In5GaAs3PSb2 (P1), +2.4% biaxial strain in the (010) plane, other dimensions held; HSE06; computed bandgap energy: 0.00 eV
tetragonal Ga3B4P7 (I-4m2), at 3 gigapascals; MACE-MPA-0 (machine-learned potential); lowest zone-center optical phonon frequency (negative if imaginary): 71.40 cm⁻¹
orthorhombic Ga3AlP3As (Amm2); PBEsol; mean atomic volume: 20.8 A^3/atom
monoclinic La6As2SbBiP2 (C2/m); PBEsol; compression modulus: 66 GPa
post-perovskite MgGeO3 (Cmcm), +0.75% uniaxial strain along [010]; r2SCAN (remark: without LO-TO splitting); highest Γ-point phonon frequency: 753 cm⁻¹; vs observed: unstrained MgGeO3 (R-3): highest zone-centre phonon = 722 cm⁻¹ (powder, Raman and infrared spectroscopy)
CsCaAs (P4/nmm); optB88-vdW; average electron effective mass: 0.22 mₑ
rhombohedral Ga4AlBN6 (R3), at 4 gigapascals; DD-PBE0+SOC; computed bandgap energy: 4.50 eV
spinel cadmium indate; PET-MAD-S 1.6 (machine-learned potential); direction-averaged lattice contribution to the thermal conductivity at room temperature: 12.66 W/(m·K); mean κ_lat of the monoisotopic crystal at room temperature: 12.76 W/(m·K)
Ta3W4Nb (Pmm2); r2SCAN; electron-phonon coupling strength λ: 0.951; electron mean free path λ (300 K): 2.022 nm
tetragonal NbZrTa2Si2 (I4mm); PET-OMAD-S (machine-learned potential); C11: 195.7 GPa; C12: 199.7 GPa; C13: 102.5 GPa; C33: 326.5 GPa; C44: 76.12 GPa
trigonal HfVSe3Te (P3m1); rVV10; lowest zone-center optical phonon frequency (negative if imaginary): 26.75 cm⁻¹
TiFeB2 (Amm2); SevenNet-l3i5 (machine-learned potential); compression modulus: 215 GPa